Simulation summary

Al2BaO6Zr [R32, No. 155] by SevenNet-l3i5 (machine-learned potential) (remark: without LO-TO splitting) -> highest-frequency Γ mode without LO–TO splitting 720 cm^-1
C3Mo2N4Ti5 [Cm, No. 8] by MACE-MPA-0 (machine-learned potential) (remark: without LO-TO splitting) -> highest-frequency Γ mode without LO–TO splitting 637 cm^-1
As5Ga6Sb [P3m1, No. 156] by GFN1-xTB (tight binding) (remark: without LO-TO splitting) -> highest-frequency Γ mode without LO–TO splitting 246 cm^-1
Cu7Ga [P2/m] by GFN1-xTB (tight binding) (remark: doubtful: it relaxed to a cell whose proportions differ from the given one's by over 8%; without LO-TO splitting) -> highest-frequency Γ mode without LO–TO splitting 181 cm^-1
Si [Ia-3] by DFT-PBEsol (remark: without LO-TO splitting) -> highest-frequency Γ mode without LO–TO splitting 458 cm^-1; vs observed: Si (Fd-3m): highest zone-centre phonon 520 cm⁻¹ (Raman scattering)
hcp aluminium [P6_3/mmc, No. 194] by DFT-r2SCAN (remark: without LO-TO splitting) -> highest-frequency Γ mode without LO–TO splitting 341 cm^-1
periclase (magnesium monoxide), -2.4% (001) biaxial strain by DFT-PBE (remark: without LO-TO splitting) -> highest-frequency Γ mode without LO–TO splitting 448 cm^-1; vs observed: unstrained MgO (rocksalt, Fm-3m): highest zone-centre phonon 396 cm⁻¹ (single crystal, 300 K, infrared spectroscopic ellipsometry)
Ba2RuMnBi4 [I-4m2] by MACE-MPA-0 (machine-learned potential) (remark: without LO-TO splitting) -> highest-frequency Γ mode without LO–TO splitting 155 cm^-1